Simulation summary

MgPbSSe [P-6m2]
functional: LDA
volume: 22.3 Å^3/atom

Al [P6/mmm]
functional: LDA
volume: 17.9 Å^3/atom
experiment: Al (Fm-3m): volume = 16.41 Å³/atom (diffraction)

Pt3CoGe4 [Pm]
functional: PET-OMat-S (machine-learned potential)
volume: 15.9 Å^3/atom

Al<sub>2</sub>S<sub>3</sub> (aluminum sulfide) [I4<sub>1</sub>md]
functional: r2SCAN
volume: 23.9 Å^3/atom

CdO [Fm-3m], -1% biaxial strain in the (001) plane
functional: PET-OMat-S (machine-learned potential)
volume: 13.6 Å^3/atom
experiment: unstrained CdO (Fm-3m): volume = 12.95 Å³/atom (diffraction)

PbZn<sub>4</sub>Te<sub>5</sub> [R-3m], at 2 gigapascals
functional: r2SCAN
volume: 24.6 Å^3/atom

Li<sub>5</sub>PSe [P4/mmm]
functional: OFR2
volume: 14.7 Å^3/atom

TaCr<sub>3</sub>Al<sub>2</sub>C<sub>2</sub> [P3m1]
functional: r2SCAN+rVV10
volume: 11.7 Å^3/atom

BeZn<sub>3</sub>Se<sub>2</sub>Te<sub>2</sub> [Pmm2]
functional: PBEsol
volume: 23.6 Å^3/atom

Cs<sub>2</sub>CuIrCl<sub>6</sub> [Fm-3m]
functional: HSE06
volume: 25.2 Å^3/atom

In4N2PAs [Pmm2], at 3 GPa
functional: PBEsol
volume: 19.9 Å^3/atom

YAgPb [P6<sub>3</sub>/mmc]
functional: rev-vdW-DF2
volume: 24.4 Å^3/atom

BaNiC2O6 [R-3m]
functional: MACE-MPA-0 (machine-learned potential)
remark: not the ground state
volume: 12.6 Å^3/atom

MgCdGe [F-43m], +1.5% uniaxial deformation along [111]
functional: LDA
volume: 21.1 Å^3/atom

CaCdZn2O4 [P3m1]
functional: MACE-MPA-0 (machine-learned potential)
volume: 14.9 Å^3/atom

Cu<sub>3</sub>AuZn [C2/c]
functional: PBEsol
volume: 12.9 Å^3/atom